First-principles data

Calculations on vacancy-ordered double perovskite Br6K2Sn [Fm-3m, No. 225] with MACE-MPA-0 (machine-learned potential) yield a mean atomic volume of 36 A^3/atom.

Calculations on Li3SbTe4 [Fmm2, No. 42] with GGA-PBE yield a mean atomic volume of 33 A^3/atom.

With GGA-PBE, we obtain for LuO8ScTa2 [P2, No. 3] (under uniaxial strain of -1.5% in the [001] direction) a mean atomic volume of 12 A^3/atom.

Calculations on cubic perovskite Cl3CsSn with PET-OMat-S (machine-learned potential) yield a mean atomic volume of 36 A^3/atom. Measurements on it find a volume of 33.35 Å³/atom (diffraction).

Calculations on Ba2F6OTi [Cc, No. 9] (under uniaxial strain of +1.5% in the [010] direction) with GGA-PBEsol yield a mean atomic volume of 15 A^3/atom. When unstrained Ba2F6OTi (Cc) is measured, the volume is 15.49 Å³/atom (diffraction).

With PBE+U, we obtain for Pb2HfTiO6 [R3m] a mean atomic volume of 14 A^3/atom.

With r²SCAN, we obtain for AsBiGa2 [P-4m2, No. 115] ((110)-plane biaxial strain: -0.75%) a mean atomic volume of 27 A^3/atom.

Calculations on Al2As3Ga4P3 [Cm, No. 8] (under uniaxial strain of +2% in the [010] direction) with GGA-PBE yield a mean atomic volume of 22 A^3/atom.

With PET-OMAD-S (machine-learned potential), we obtain for CdCu3S2Se2 [P3m1, No. 156] a mean atomic volume of 20 A^3/atom.

Calculations on high-temperature tetragonal NbO5P with RPBE yield a mean atomic volume of 13 A^3/atom. Measurements on NbO5P (P4/n) find a volume of 11.97 Å³/atom (298 K, diffraction).

Calculations on O2Zr [Pca2_1, No. 29] ((001)-plane biaxial strain: -1.5%) with CHGNet 0.3.0 (machine-learned potential) yield a mean atomic volume of 12 A^3/atom. In the lab, unstrained O2Zr (Pca21) shows a volume of 11.28 Å³/atom (diffraction).

With MACE-MPA-0+D3(BJ) (machine-learned potential), we obtain for Ga2Ge4O11 [P-1, No. 2] a mean atomic volume of 15 A^3/atom.

Calculations on Fe3CoMn3 [Cm] (+1% biaxial strain in the (100) plane) with MACE-MPA-0 (machine-learned potential) yield a mean atomic volume of 11 A^3/atom.

Calculations on Ca2O6RuSn [I4/m, No. 87] with GGA-PBE (remark: not the ground state) yield a mean atomic volume of 12 A^3/atom.

With PET-OMAD-S (machine-learned potential), we obtain for willemite-II N4Si3 ((001)-plane biaxial strain: +1%) a mean atomic volume of 10 A^3/atom. In experiments on unstrained N4Si3 (P63/m), the volume is 10.42 Å³/atom (diffraction).

With GGA-PBEsol, we obtain for AsPSnZn [I2_12_12_1, No. 24] a mean atomic volume of 24 A^3/atom.